DFT results

Within rVV10, a nanosheet of MgBi2F12 (#2) (2 layers thick) is found to have a cleavage energy of 0.31 J/m2.
Within DFT-PBEsol, cesium at the barium position (site 1 of 2) in Ba2WO5 (#62) (1/8 substitution) is found to have a computed widest gap near the Fermi level of 2.833 eV and a computed gap between filled and empty levels of 0.000 eV. In experiments on undoped Ba2WO5 (Pnma), the band gap is 3.9 eV (powder, UV-vis diffuse reflectance).